1. delafossite CuGaO2, Rh incorporated on the Cu sublattice (Rh(Cu)), Rh doping level: 14.3%: r2SCAN-L calculated largest spacing between adjacent energy levels near the Fermi level 0.391 eV, calculated energy separation between the highest filled and lowest empty states 0.000 eV; vs measured: undoped CuGaO2 (R-3m): band gap = 2.55 eV (powder, optical absorption)
2. Lu3AlO6 [R-3], neutral Lu interstitial, 40-atom cell: DSH calculated largest spacing between adjacent energy levels near the Fermi level 4.140 eV, calculated energy separation between the highest filled and lowest empty states 2.850 eV, M_tot per cell 1 μB, largest single-site spin moment (m_max) 0.117 μB
3. KS4SiY [P21], Ba incorporated on the Y sublattice (Ba(Y)), substitution level 1/4: DFT-r2SCAN calculated largest spacing between adjacent energy levels near the Fermi level 3.167 eV, calculated energy separation between the highest filled and lowest empty states 0.000 eV
4. MgCu2SiSe4 [Pmn21]: r2SCAN+SOC calculated largest spacing between adjacent energy levels near the Fermi level 1.327 eV, calculated energy separation between the highest filled and lowest empty states 1.327 eV
5. trirutile MgO6Ta2, Ge incorporated on the Mg sublattice (Ge(Mg)), substitution level 1/4: PBEsol0 calculated largest spacing between adjacent energy levels near the Fermi level 2.619 eV, calculated energy separation between the highest filled and lowest empty states 2.619 eV; vs measured: MgO6Ta2 (P42/mnm): optical gap = 4.28 eV (at an unstated temperature, from the absorption edge in transmission, on a single crystal)
6. MgCdHg6S8 [P-42m], Se substituting for S (next to 1 Cd and 3 Hg), 1 in 16: DD-RSH-CAM calculated largest spacing between adjacent energy levels near the Fermi level 1.186 eV, calculated energy separation between the highest filled and lowest empty states 1.186 eV
7. AlCdInSe4 [I-4], P incorporated on the Se sublattice (P(Se)), substitution level 1/20: DFT-HSE06 calculated largest spacing between adjacent energy levels near the Fermi level 1.792 eV, calculated energy separation between the highest filled and lowest empty states 1.792 eV, M_tot per cell 1 μB, largest single-site spin moment (m_max) 0.370 μB
8. CGeSi8 [Cm], Sn incorporated on the Si sublattice (Sn(Si)) (site 5 of 8), Sn doping level: 3.12%: DFT-HSE06 (remark: doubtful: the cell isn't fully relaxed) calculated largest spacing between adjacent energy levels near the Fermi level 0.322 eV, calculated energy separation between the highest filled and lowest empty states 0.322 eV